Simulation summary

We ran PBE+D3 on Cs₅P₅Se₁₂ (P-4) and found that its volume is 32.7 Å3/atom. In the lab, it shows a volume of 33.46 Å³/atom (292 K, diffraction).
We ran SCAN on Na₂ZnGe₂Se₆ (I4/mcm) and found that its volume is 26.2 Å3/atom. Experiment gives Na2ZnGe2Se6 (I4/mcm) a volume of 25.62 Å³/atom (293 K, diffraction).
When CdIn2S4 (Fd-3m) is calculated with revTPSS, the volume is 23.3 Å3/atom. Measurements on CdIn2S4 (Fd-3m) find a volume of 22.48 Å³/atom (diffraction).
We ran PBEsol, at 300 K with vibrations, on the crystal relaxed again in that on orthorhombic CaGeO₃ perovskite and found that its volume is 10.5 Å3/atom. Experimentally, CaGeO3 (Pnma) has a volume of 10.32 Å³/atom (diffraction).
When ErVO₄ (I4₁/amd) is calculated with PBEsol, at 300 K with vibrations, on the crystal relaxed again in that, the volume is 12.9 Å3/atom. In the lab, ErVO4 (I41/amd) shows a volume of 13.17 Å³/atom (diffraction).
When VOCl (Pmmn) is calculated with r2SCAN0, the volume is 17.0 Å3/atom. As measured, it has a volume of 16.44 Å³/atom (diffraction).
When Ti₂GaN (P6₃/mmc) is calculated with optB88-vdW, the volume is 13.0 Å3/atom.
When β-NaBH₄ (P4₂/nmc) is calculated with r2SCAN+D4, the volume is 8.8 Å3/atom.